When ZnSe (F-43m) at ambient pressure is measured, the density is 5.26 g/cm³ (theoretical density). When ZnSe (cF8, F-43m) at ambient pressure is measured, a = 5.66 Å. Calculations on zinc-blende ZnSe [F-43m] (at 1.5 GPa) with PBEsol yield an a of 5.598 Å, a D_calc of 5.466 g cm⁻³, an average distance from each atom to its closest neighbor of 2.424 Å, a distance from zinc to the closest atom in its first coordination shell of 2.424 Å, a d_max from Zn to its first coordination shell of 2.424 Å and a ΔV/V of -2.131 %.
With PET-OMAD-S (machine-learned potential), we obtain for pyrite-type platinum diphosphide [Pa-3, No. 205] a longitudinal sound speed in the polycrystalline material of 5.727 km/s, a shear sound speed (polycrystalline) of 3.271 km/s and a Debye temperature from elastic constants of 435.1 K.
Calculations on Na5Li3Te4 [P-43m] with PBEsol+D3(BJ) yield a formation energy of -0.93 eV atom⁻¹.
Calculations on rocksalt scandium arsenide with PBE yield a Poisson's ratio (Hill) of 0.239, a longitudinal sound speed in the polycrystalline material of 5.733 km/s, a shear sound speed (polycrystalline) of 3.358 km/s, a Debye temperature from elastic constants of 404.3 K, a ħω_p (directional average) of 3.092 eV and a directionally averaged resistivity–mean free path product of 38.06 10⁻¹⁶ Ω m².
With PBEsol, we obtain for Ge3C [P-4m2, No. 115] an atomic volume of 16.8 A^3/atom.
In the lab, HfB2 (P6/mmm) at ambient pressure shows a shear modulus of 228 GPa and a Young's modulus of 500 GPa (298 K). With PET-OMAD-S (machine-learned potential), we obtain for AlB2-type HfB2 [P6/mmm] (at 2.5 GPa) a Hill shear modulus of 212.2 GPa, an E_VRH of 487.7 GPa, an elastic stiffness coefficient c11 of 548.0 GPa, an elastic stiffness coefficient c12 of 48.07 GPa, an elastic stiffness coefficient c13 of 132.6 GPa and an elastic stiffness coefficient c33 of 372.1 GPa.
Calculations on ordered Ge0.25Si0.75 [P3m1, No. 156] (-3% biaxial strain parallel to (0001)) with GW (G0W0@PBE) yield a calculated band gap Eg of 0.75 eV.
With PET-OMAD-S (machine-learned potential), we obtain for GaB2P3 [P3m1] (remark: without LO-TO splitting) a highest Γ-point phonon frequency of 746 1/cm.
With SCAN, we obtain for Zr2NbCN2 [I4mm, No. 107] a density of states N(E) averaged over approximately EF ± 0.2 eV of 0.295 states/eV per atom.
Calculations on Fe3Ag [Pm-3m, No. 221] with PBEsol yield a net magnetization of 1.88 Bohr magnetons per atom.
With LDA, we obtain for L21 TiRu2Al an atomic volume of 13.4 A^3/atom.
With PBE, we obtain for infinite-layer CaCuO2 (pressure: 20 GPa) an ab-plane ρ × λ of 11.50 10⁻¹⁶ Ω m² and an out-of-plane (c-axis) ρλ product of 406.1 10⁻¹⁶ Ω m².
As measured, ZnS (F-43m) has a band gap of 3.8 eV (sphalerite, p-type). With LDA, we obtain for zincblende zinc sulfide a calculated smallest direct gap of 2.125 eV.
With PET-OMat-S (machine-learned potential), we obtain for B2 MgLa (ε_[001] = +1%, uniaxial) (remark: without LO-TO splitting) a highest Γ-point phonon frequency of 193 1/cm.
Measurements on unstrained InP (F-43m) find a volume of 25.41 Å³/atom (diffraction). With MACE-MPA-0 (machine-learned potential), we obtain for indium phosphide (InP) (+2% biaxial strain parallel to (110)) an atomic volume of 27.4 A^3/atom.
Experiment gives LaAlGe (I41md) at ambient pressure a volume of 23.23 Å³/atom (diffraction). With r2SCAN, we obtain for lanthanum aluminum germanide (LaAlGe) [I4_1md, No. 109] (pressure: 1 GPa) an atomic volume of 23.3 A^3/atom.